Simulation summary

DFT-LDA predicts that CaMnPb in P4/nmm, no. 129 (keeping the CaMnSn lattice) has a net magnetic moment of 1.31 μB per atom. AM05 predicts that AlMn₂Nb in Fm3̄m, no. 225 has a net magnetic moment of 0.50 μB per atom. DFT (PBEsol) predicts that CoF₄KNa in I4mm, no. 107 has a net magnetic moment of 0.43 μB per atom. DFT (PBEsol) gives BCFe in P6₃mc, no. 186 a net magnetic moment of 0.91 μB per atom. DFT (PBEsol) gives Co₃Cu₂Fe₂Pt₇ in P4mm, no. 99 a net magnetic moment of 0.98 μB per atom. r2SCAN meta-GGA gives FeGe₄O₁₂Y₂ in P1̄, no. 2 a net magnetic moment of 0.21 μB per atom. rSCAN predicts that AsLiMn in P4/nmm, no. 129 has a net magnetic moment of 0.00 μB per atom. LAK predicts that MoCu2Al in F-43m has a net magnetic moment of 0.57 μB per atom. DFT (PBE) predicts that a sheet of Cl₂NiO₂Sn (remark: doubtful: the k-mesh, or the interpolation on it, may be too coarse) has a net magnetic moment of 0.34 μB per atom. r2SCAN meta-GGA gives La2FeO4 in Fmmm (remark: not the ground state) a net magnetic moment of 0.00 μB per atom. DFT (PBEsol) gives Ti3Mn3Sn2 in P-6m2 a net magnetic moment of 0.51 μB per atom. DFT (PBEsol) predicts that FeMnNi₉Pt in P4mm, no. 99 has a net magnetic moment of 0.98 μB per atom. r2SCAN meta-GGA predicts that O3-potassium chromite (remark: not the ground state) has a net magnetic moment of 0.75 μB per atom. DFT-LDA gives MnNiS₆Sb₂ in C2, no. 5 a net magnetic moment of 0.19 μB per atom. DFT (PBEsol) gives Fe6PtNi in P4/mmm (-2.25% biaxial strain in the (110) plane) a net magnetic moment of 2.11 μB per atom. DFT (PBE) gives AsBiCo₃Pd₂ in Fd3̄m, no. 227 a net magnetic moment of 0.38 μB per atom. r2SCAN meta-GGA gives Ca5Fe4NO13 in Pm a net magnetic moment of 0.03 μB per atom. DFT-LDA gives Sb₂Se₃V₃ in P6̄2m, no. 189 (uniaxially strained by +1.2% along [0001]) a net magnetic moment of 0.44 μB per atom. DFT (PBEsol) predicts that CoFe₄Ni in Pm, no. 6 (shear strain of +2.25% between the [100] and [010] directions) has a net magnetic moment of 2.05 μB per atom. DFT (PBEsol) predicts that Co₂NiTi in P4/mmm, no. 123 (under biaxial strain of +1.6% in the (100) plane) has a net magnetic moment of 0.42 μB per atom. DFT (PBEsol) gives FeS₈V₄ in F4̄3m, no. 216 a net magnetic moment of 0.35 μB per atom. rVV10 predicts that AlFe₂Mn in I4/mmm, no. 139 has a net magnetic moment of 0.00 μB per atom. Experimentally, AlFe2Mn (Fm-3m) has a saturation moment per atom of 0.33 μB (spontaneous magnetisation). DFT (PBEsol) gives L10 CoNi (P = 15 GPa) a net magnetic moment of 1.15 μB per atom. In the lab, CoNi (Fm-3m) at ambient pressure shows a saturation moment per atom of 1.2 μB (extrapolated to 0 K and infinite field, magnetic induction). r2SCAN meta-GGA predicts that Cr₃O₁₄Sr₅V₂ in P1, no. 1 has a net magnetic moment of 0.08 μB per atom.